Calculated properties

LiScTe4 (space group P21/c, monoclinic), +2.25% [010]/[001] shear strain by DFT-LDA => theoretical band gap E_g 0.00 eV
AlCdInO4 (space group R3m, rhombohedral), pressure: 7.5 GPa by HSEsol => theoretical band gap E_g 2.62 eV
TlGaSSe (space group P-6m2), +2% uniaxial strain along [1-100] by PBE+D4 => theoretical band gap E_g 0.00 eV
zinc-blende HfC (space group F-43m) by GW (G0W0 from LDA) (remark: doubtful: the step to a band edge, which was taken from another method's bands, may not hold here) => theoretical band gap E_g 0.70 eV
CsGeI2Br (space group P4/mmm, tetragonal) by HSE06@PBE => theoretical band gap E_g 1.05 eV
TaN (space group P63/mmc, hexagonal), same cell size and shape as TcN by optB88-vdW => theoretical band gap E_g 0.00 eV; vs experimental value: unstrained TaN (ε, hexagonal, P-62m): band gap 0 eV (a metal, no gap)
WMoSe4 (space group P-3m1, trigonal), (0001)-plane biaxial strain: +1% by DFT (PBE) => theoretical band gap E_g 0.74 eV; vs experimental value: Mo0.5W0.5Se2 (monolayer, P63/mmc): optical gap 1.63 eV (monolayer, 12 K, photoluminescence)
In2Ga3AlN6 (space group P3m1) by HSE06@PBE => theoretical band gap E_g 1.64 eV